DFT results

Ti$_3$Sn (space group Pm-3m, No. 221), $\mathrm{Ce_{Ti}}$, site fraction 1/24 / HSE06 hybrid DFT / density of states within about 0.4 eV of the Fermi level: 0.901 states/eV per atom
CsCdTlCl$_6$ (space group P312, No. 149) / MACE-MPA-0 (machine-learned potential) (remark: without LO-TO splitting) / top optical phonon: 240 cm⁻¹
In$_6$P$_2$As$_3$Sb (space group P2/m, No. 10) / PET-MAD-S 1.6 (machine-learned potential) / shear modulus (Hill average): 31.63 GPa / Young's modulus (Hill average): 81.56 GPa / Poisson's ratio (Hill average): 0.289 / longitudinal speed of sound in a polycrystal: 4.032 km/s / transverse speed of sound in a polycrystal: 2.195 km/s / elastic Debye temperature: 255.8 K
LiHZnCO4 (space group Pmn21), P substituting for O (site 3 of 4), 1 in 16 / DFT (PBEsol) / theoretical widest gap near the Fermi level: 2.056 eV / theoretical gap between filled and empty levels: 0.437 eV
MgYSc2Zn4 (space group R-3m), (10-10) surface, 6.8 Å film / SG4 / theoretical band gap: 0.00 eV
Hf$_2$MoTi$_2$S$_5$Se$_5$ (space group Cm, No. 8) / r2SCAN meta-GGA / net moment: 0.12 μB per atom
LaBiO4 (space group C2/c), (001) surface, 10.3 Å film / HSE06 hybrid DFT / surface energy: 0.97 J/m²
Cd5S2Te3 (space group Imm2) / GAM (remark: doubtful: it includes the strain energy of another functional's geometry) / energy of formation: -0.40 eV per atom
CaCu$_3$Ge$_4$O$_{12}$ (space group Im-3, No. 204) / r2SCAN meta-GGA / Poisson's ratio (Hill average): 0.252 / longitudinal speed of sound in a polycrystal: 8.174 km/s / transverse speed of sound in a polycrystal: 4.710 km/s / elastic Debye temperature: 737.6 K
(11-20) ordered Sn$_{0.5}$Ge$_{0.5}$Se$_{0.5}$Te$_{0.5}$ surface (space group R3m, No. 160), slab thickness = 4.2 Å / r2SCAN meta-GGA / electron affinity: 3.85 eV
(110) Cs$_2$ZrCl$_4$Br$_2$ surface (space group C2/m, No. 12), slab thickness = 12.7 Å / HSE06 hybrid DFT / mean distance to the nearest neighbour: 2.754 Å / distance between the film's outermost nuclei: 10.52 Å / shortest distance between two atoms: 2.441 Å
Zr$_3$AlN$_2$ (space group P6$_3$/mmc, No. 194), $\mathrm{Hf_{Zr}}$ (6-fold site), site fraction 1/24 / optPBE-vdW / substitution energy: -0.04 eV
Ru$_3$Ga$_2$Al, slab cut parallel to the (010) plane, approximately 13 Å thick, {110} in cubic notation, with germanium replacing the outermost gallium / vdW-DF3-opt1 / density of states within about 0.2 eV of the Fermi level: 0.845 states/eV per atom
Si6GeSn5 (space group Cm) / DFT-LDA / density of states within about 0.4 eV of the Fermi level: 0.121 states/eV per atom
Ti$_2$GaGe$_3$ (space group Amm2, No. 38) / PET-OMAD-S (machine-learned potential) / energy of formation: -0.52 eV per atom
Cs2KI3 (space group P-3m1) / DFT-LDA / theoretical band gap: 3.85 eV
TiMoS3Se (space group R3m), neutral Mo vacancy, 24-atom cell, from the pure elements / rev-vdW-DF2 / defect formation energy: 5.39 eV
WRu$_6$Al$_5$ (space group Cmmm, No. 65) / MACE-MPA-0 (machine-learned potential) / shear modulus (Hill average): 133.4 GPa / Young's modulus (Hill average): 337.3 GPa / Poisson's ratio (Hill average): 0.264 / longitudinal speed of sound in a polycrystal: 6.717 km/s / transverse speed of sound in a polycrystal: 3.804 km/s / elastic Debye temperature: 524.0 K
Ba$_3$Mg$_6$Cu$_2$AgIn$_3$ (space group Fmm2, No. 42) / DFT (PBEsol) / density: 4.780 g/cm³ / mean distance to the nearest neighbour: 2.844 Å / lattice constant a: 6.947 Å / lattice constant b: 20.89 Å / lattice constant c: 10.89 Å / mean distance from Ag to its 5 nearest neighbours: 2.791 Å
(010) ordered Mg$_{0.5}$Zn$_{0.5}$Se$_{0.75}$Te$_{0.25}$ surface (space group Cm, No. 8), slab thickness = 6.3 Å / HSE06 hybrid DFT / surface energy: 0.41 J/m²
CsCl-type NpAs / MACE-MPA-0 (machine-learned potential) / volume: 21.4 Å³ per atom [observed: NpAs (Fm-3m): volume 24.67 Å³/atom (diffraction)]
MnAu3 (space group P63/mmc), (0001) surface, 11.7 Å film / PBEsol+DMFT (remark: not the ground state) / largest lasting moment of a d shell in the paramagnet: 4.034 μB / largest instantaneous moment of a d shell: 4.098 μB
Zr$_4$TaS$_{10}$ (space group C2/m, No. 12), two-dimensional (2D) nanosheet, 2-layer slab / DFT-LDA / work function: 5.48 eV
MgLaCu$_2$Al (space group I-4m2, No. 119) / DFT-LDA (remark: doubtful: it includes the strain energy of another functional's geometry) / energy of formation: -0.21 eV per atom
PdCuSn4 (space group Fmmm), Cd substituting for Cu, 1 in 4 / r2SCAN meta-GGA (remark: doubtful: it includes the strain energy of another functional's geometry) / substitution energy: 0.06 eV
TaV$_3$B$_4$ (space group Cm, No. 8) / TASK / theoretical band gap: 0.00 eV
Ba2SnTe3 (space group C2/c) / PET-OMAD-S (machine-learned potential) / energy of formation: -1.22 eV per atom
NiV$_2$Se$_6$ (space group C2/m, No. 12) / r2SCAN+D3(BJ) / lattice constant a: 12.34 Å / lattice constant b: 3.218 Å / lattice constant c: 10.05 Å / density: 5.958 g/cm³ / mean distance to the nearest neighbour: 2.388 Å / β of the conventional cell: 117.6 °
(11-20) Ti$_4$SiC$_2$Sb surface (space group P-6m2, No. 187), slab thickness = 6.2 Å / HSE06 hybrid DFT / theoretical band gap: 0.00 eV
Zr$_2$NiAl$_8$ (space group P4/mmm, No. 123), $\mathrm{V_{Zr}}^{0}$, 33-atom supercell, referenced to the pure elements / PET-MAD-S 1.6 (machine-learned potential) / defect formation energy: 2.18 eV
PbS (space group P63/mmc), (11-20) surface, 6.1 Å film / r2SCAN meta-GGA / surface energy: 0.57 J/m²
NbCoSi (space group Pnma, No. 62) / PET-OMat-S (machine-learned potential) / volume: 13.5 Å³ per atom